First-principles data

When NbMoNi6 (P-6m2) (1 + 1 superlattice) is calculated with DFT-r2SCAN, the calculated bandgap energy is 0.00 eV.
When CrFeIrPt (Pmm2) (1 + 1 superlattice) is calculated with DFT (LDA) (remark: not the ground state), the net spin moment is 1.28 Bohr magnetons per atom.
When HfZrNb4N2 (P4mm) (1 + 1 superlattice) is calculated with DFT-PBEsol, the density of states within about 0.4 eV of the Fermi energy is 0.786 states/eV per atom.
When Hf2AuAl (I4/mmm) is calculated with DFT-HSE06, the calculated bandgap energy is 0.00 eV.
We ran optPBE-vdW on HfZrNi<sub>4</sub>Si<sub>4</sub> (Cmmm) (superlattice with a 1 + 1 repeat) and found that its calculated bandgap energy is 0.00 eV.
When CuBS2 (I-42d) is calculated with GW (G0W0 from r²SCAN), the photon energy at which the absorption coefficient reaches 10 μm⁻¹ is 3.666 eV, the reflectance R at λ = 589 nm is 23.64 %, the real refractive index (589 nm) is 2.893, the k (589 nm) is 0.000, the real refractive index (193 nm) is 2.056 and the k (193 nm) is 1.405.
We ran DFT (LDA) on GeS<sub>2</sub> (P4<sub>2</sub>/nmc) and found that its calculated bandgap energy is 0.95 eV. Experiment gives GeS2 (amorphous, glass) an optical gap of 3.2 eV (approximate).
We ran DFT-r2SCAN on BaAu<sub>2</sub>Ga<sub>2</sub> (P4/nmm) and found that its density of states within about 0.4 eV of the Fermi energy is 0.517 states/eV per atom.
We ran DFT-HSE06 on YPdAsP (P4/nmm) and found that its density of states within about 0.4 eV of the Fermi energy is 0.544 states/eV per atom.
We ran vdW-DF3-opt1 on HfTaTe2Se2 (Cm) (remark: doubtful: it includes the strain energy of another functional's geometry) and found that its enthalpy of formation is -0.79 eV atom⁻¹.
When ZnCd<sub>5</sub>Se<sub>2</sub>Te<sub>4</sub> (P3m1) is calculated with DFT-PBEsol, the hole conductivity effective mass (directional harmonic mean) is 0.156 m_0.
When AlB2-type WB<sub>2</sub> (P6/mmm) is calculated with DFT-PBEsol, the average volume per atom is 8.7 Å3/atom. Experimentally, it has a volume of 8.03 Å³/atom (diffraction).
When TlAgS (P4/nmm) is calculated with MN12-L, the hole conductivity effective mass (directional harmonic mean) is 0.782 m_0 and the optical transition energy (median) is 3.478 eV.
We ran DFT-HSE06 on AlGaSSe<sub>2</sub> (Pmm2) (superlattice with a 2 + 2 repeat) and found that its calculated bandgap energy is 3.12 eV.
We ran DFT-r2SCAN on Rb2Pt3Se2S2 (Cmmm) (2 + 2 superlattice) and found that its enthalpy of formation is -0.83 eV atom⁻¹.
We ran rSCAN on Tl<sub>2</sub>K<sub>2</sub>SeS (P2<sub>1</sub>/c) (superlattice with a 2 + 2 repeat) (remark: doubtful: it includes the strain energy of another functional's geometry) and found that its enthalpy of formation is -0.86 eV atom⁻¹.